Simulation summary

- hexagonal BaHgO2 (P6_3/mmc): DFT (PBEsol) mean atomic volume 23 Å3/atom [experimental value: BaHgO2 (P6322): volume = 20.59 Å³/atom (diffraction)]
- rhombohedral S3Se5Zn8 (R3m): PET-OMat-S+D3(BJ) (machine-learned potential) mean atomic volume 21 Å3/atom